Formula & Symmetry & System & Method & Remark & Result & observed \\
\hline
Sm2HfN3 & No. 70 & - & r2SCAN meta-GGA & - & formation energy -1.83 eV per atom & - \\
MoTe2O7 & No. 14 & - & HSE06 hybrid DFT & - & calculated least direct gap 4.06 eV; calculated band gap with spin-orbit coupling 3.96 eV & - \\
PrRu2Si2(001) surface & No. 139 & - & r2SCAN meta-GGA & - & work function 2.08 eV & - \\
SnTeO4F2 & P2/c & - & r2SCAN+rVV10 & - & net magnetic moment 0.00 μB per atom & - \\
ScAl7N8 & No. 8 & - & r2SCAN meta-GGA & - & formation energy -1.61 eV per atom & - \\
cubic double perovskite barium zinc tungstate & - & - & an optimally tuned hybrid (PBE-based) & - & tuned share of exact exchange at short range 21.3 %; spread of the Wannier function that it's tuned on 1.53 Å² & - \\
MgSb6 & No. 162 & - & r2SCAN+rVV10 & - & formation energy 0.07 eV per atom & - \\
YGeTe & No. 164 & NM calculation & r2SCAN+rVV10 & - & calculated band gap 0.00 eV & - \\
Y2HfGeN2(10-12) surface & No. 194 & - & r2SCAN meta-GGA & - & surface energy 1.26 J/m² & - \\
Ti3B4F2 & No. 164 & - & r2SCAN meta-GGA & - & net magnetic moment 0.00 μB per atom & - \\
Bi4Ge5BO17F & No. 1 & - & HSE06 hybrid DFT & - & strength of the strongest infrared line in HSE06 1493 km/mol per formula unit; strength per volume of all the infrared lines in HSE06 54.68 km/mol per Å³; share of the strongest infrared line in the strength of all, in HSE06 7 %; highest vibration at Γ, without the longitudinal shift, in HSE06 1068 cm⁻¹ & - \\
La2MoO6 & No. 121 & - & HSE06 hybrid DFT & - & calculated band gap 5.18 eV & band gap 3.65 eV (powder, absorption edge from reflection spectrum) \\
ammonium squarate(111) surface & No. 12 & - & r2SCAN+rVV10 & - & surface energy 0.21 J/m² & - \\
Ni3Ru2Al6(101) surface & No. 71 & NM calculation & DFT-LDA & - & surface energy 2.30 J/m² & - \\
LiAgCdAl2S5 & No. 21 & - & HSE06 hybrid DFT & - & calculated band gap 3.33 eV & - \\
Ge3Te2O12 & No. 14 & - & HSEsol & - & calculated least direct gap 4.25 eV; calculated band gap with spin-orbit coupling 4.22 eV; density 4.91 g/cm³; energy above competing phases 62 meV/atom & - \\
Ta24InSe7(001) surface & No. 99 & - & r2SCAN+rVV10 & - & surface energy 0.35 J/m² & - \\
V3W2O12 & Pbcn & - & r2SCAN meta-GGA & - & largest atomic moment 0.52 μB; magnetisation 0.13 T; size of the spin polarisation at Fermi level 77 %; lead of parallel spins over the best other order 7 meV per magnetic atom & - \\
LiAgCdSiO4 & No. 82 & - & r2SCAN+rVV10 & - & net magnetic moment 0.00 μB per atom & - \\
CrFe2Pd4 & No. 12 & - & r2SCAN meta-GGA & the magnetic order is undecided & largest atomic moment 3.51 μB; magnetisation 0.44 T; size of the spin polarisation at Fermi level 63 %; lead of parallel spins over the best other order -180 meV per magnetic atom & - \\
Co4Al5Si & No. 12 & - & r2SCAN meta-GGA & - & volume 12.9 Å³ per atom & - \\
TlNdS2 & R-3m & (0001) surface, another cut & r2SCAN+rVV10 & may be polar & surface energy 0.89 J/m² & - \\
HgGaS2Cl & P21 & - & r2SCAN+rVV10 & - & density 5.17 g/cm³; cohesive energy 2.97 eV/atom & - \\
CaTh3CN3 & Pm-3m & (100) surface & r2SCAN meta-GGA & on the CaThN2 side of (100), next to Ca, N and Th & barrier to splitting gaseous H2 in r2SCAN 0.1 eV; barrier to splitting adsorbed H2 in r2SCAN 0.18 eV; transition-state energy for splitting H2 in r2SCAN 0.10 eV & - \\